DFT results

When Y3AlN4 [R-3m] is calculated with PBEsol, the ρ is 5.666 g/cm³, the avg. NN distance rNN is 2.320 angstrom, the a-axis length is 3.325 angstrom, the lattice parameter c is 32.11 angstrom and the mean bond length between the Y site and its 6 nearest neighbours is 2.385 angstrom.
When 2H-SiC [P63mc] is calculated with PET-OMat-S (machine-learned potential), the incompressibility is 209 GPa. In the lab, SiC (phase not stated) shows a bulk modulus of 217 GPa (ceramic, hot-pressed).
We ran PBEsol on tetragonal BaCaTi2O6 [I-42m] ((100) plane strained biaxially by +2.4%) and found that its lattice parameter c is 8.059 angstrom, its ρ is 5.005 g/cm³, its avg. NN distance rNN is 2.104 angstrom, its minimum first-shell distance around O is 1.963 angstrom, its largest O–ligand distance in the first coordination shell is 2.016 angstrom and its out-of-plane strain ε⊥ for the (100) orientation is -1.543 %.
When trigonal BaAlSiH [P3m1] ((0001) plane strained biaxially by +0.5%) is calculated with revPBE, the elastic strain energy is 0.344 meV/atom and the mean in-plane stress σ∥ (positive = tensile) is 0.650 GPa.
We ran r2SCAN on monoclinic Al5PAs4 [Cm] (remark: doubtful) and found that its me* is 0.32 m0.
We ran PBEsol on rhombohedral RbLuSe2 [R-3m] (uniaxial strain ∥ [0001]: +3%, transverse dimensions constant) and found that its elastic strain energy is 5.755 meV/atom and its uniaxial stress (+ tensile, − compressive) is 2.062 GPa.
When trigonal TiMoAlC [P-3m1] ((0001) plane strained biaxially by +1%) is calculated with PET-OMat-S (machine-learned potential), the elastic strain energy is 2.671 meV/atom and the mean in-plane stress σ∥ (positive = tensile) is 3.143 GPa.
We ran optB88-vdW on orthorhombic GeS [Pnma] and found that its atomic volume is 21.7 Å^3/atom. When GeS (Pnma) is measured, the volume is 20.48 Å³/atom (diffraction).
When NbF5 [I4/m] is calculated with r2SCAN+D3(BJ) (remark: without LO-TO splitting), the top zone-centre optical mode is 703 1/cm.
When trigonal VSn2S6 [P-3m1] is calculated with rev-vdW-DF2, the spin polarisation in the vicinity of the Fermi level is 84.34 % and the maximum atom-resolved spin moment is 1.148 μB.
We ran r2SCAN on monoclinic GeSiAs2O [Cc] and found that its hole effective mass (harmonic mean over directions) is 0.525 m0.
When cubic SrNbO3 is calculated with rSCAN, the atomic volume is 13.1 Å^3/atom. As measured, SrNbO3 (Pnma) has a volume of 13.07 Å³/atom (diffraction).
When willemite-II Si3N4 (shear strain of +3.38% between the [001] and [110] directions) is calculated with PBE, the static dielectric constant ε0 is 9.4. As measured, unstrained Si3N4 (phase not stated) has a static permittivity of 7 (microwave).
We ran GW (G0W0@PBE) on trigonal ScInN2 [P3m1] and found that its calculated bandgap is 1.96 eV.
When monoclinic CrMnB8 [C2/m] is calculated with MACE-MPA-0 (machine-learned potential), the minimum optical phonon frequency ω_min at the Γ point (imaginary modes negative) is 195.6 1/cm.
When trigonal W3MoS7Se [P3m1] is calculated with PBE+D3(BJ), the minimum optical phonon frequency ω_min at the Γ point (imaginary modes negative) is 19.70 1/cm.